DFT results

With HSE06, we obtain for Co substituting for Ru in NaBa3RuO6 (space group R-3c) (1 in 4) (remark: not the ground state) a calculated maximum bandgap in the neighbourhood of the Fermi energy of 1.938 eV, a calculated HOMO-LUMO gap of 1.938 eV, a total magnetic moment per cell of 11 μB and a largest on-site spin moment of 1.951 μB. Calculations on MgYPt4Al2(11-20) surface (space group R-3m) (10.7 Å thick film) with BEEF-vdW (remark: doubtful: it includes the strain energy of another functional's geometry) yield a surface formation energy of 1.34 J/m2. With DD-RSH-CAM, we obtain for the point defect Ge_Si in 2H-SiC (1 out of 24) a calculated maximum bandgap in the neighbourhood of the Fermi energy of 3.446 eV and a calculated HOMO-LUMO gap of 3.446 eV. Experimentally, undoped SiC (2H, P63mc) has a band gap of 3.33 eV. With HSEsol, we obtain for the (100) surface of Cs2N3Br (space group P4/mbm) (12.5 Å film) (remark: doubtful: it includes the strain energy of another functional's geometry) a surface formation energy of 0.15 J/m2. With HSE06, we obtain for the (100) surface of V5Cr (space group Cmmm) (6.2 Å film) a calculated electronic band gap of 0.00 eV. With N12-SX, we obtain for TiNbAl6 (space group P4/mmm) a density of states within about 0.4 eV of the Fermi energy of 0.453 states/eV per atom. With LAK, we obtain for MgScGaSe4 (space group P222) an E_form of -1.22 eV atom⁻¹. With PET-OMAD-S (machine-learned potential), we obtain for Ba2AgCu(010) surface (space group P2_1/m) (9.3 Å thick film) a surface formation energy of 0.43 J/m2. With HSE06, we obtain for BaInCrF6 (space group P3m1) a calculated maximum bandgap in the neighbourhood of the Fermi energy of 4.229 eV, a calculated HOMO-LUMO gap of 4.229 eV and a largest on-site spin moment of 2.572 μB. With r2SCAN, we obtain for the point defect N_O (5-fold site) in Sr2ZnTeO6 (space group C2/m) (1 out of 24) a calculated maximum bandgap in the neighbourhood of the Fermi energy of 1.106 eV and a calculated HOMO-LUMO gap of 1.106 eV. When undoped Sr2ZnTeO6 (C2/m) is measured, the band gap is 4.14 eV (powder, 298 K, diffuse reflectance). With PBEsol, we obtain for the point defect P_C in Nb3Al2C (space group P4_132) (1 out of 4) an energy of substitution of 0.15 eV. Calculations on the point defect Pt_W in WB (space group C2/c) (1 out of 14) with r2SCAN yield a density of states within about 0.4 eV of the Fermi energy of 0.354 states/eV per atom. Calculations on a neutral Cd vacancy (site 2 of 4) in Cd4Hg2Se5Te (space group Cm) (36-atom cell, from the pure elements) with r2SCAN yield a formation energy of 3.29 eV. With r2SCAN+SOC, we obtain for the point defect Va_Sn^× in Cu2HgSnSe3Te (space group Cm) (32 atoms/cell) a density of states within about 0.4 eV of the Fermi energy of 0.476 states/eV per atom. With LDA, we obtain for the (100) surface of Cd2HgS2Te (space group I-4m2) (6.5 Å film) a calculated electronic band gap of 0.83 eV. Calculations on the (100) surface of BeCd3Te4 (space group I-42m) (9.4 Å film) with HSE06 yield an electron affinity (EA) of 4.52 eV.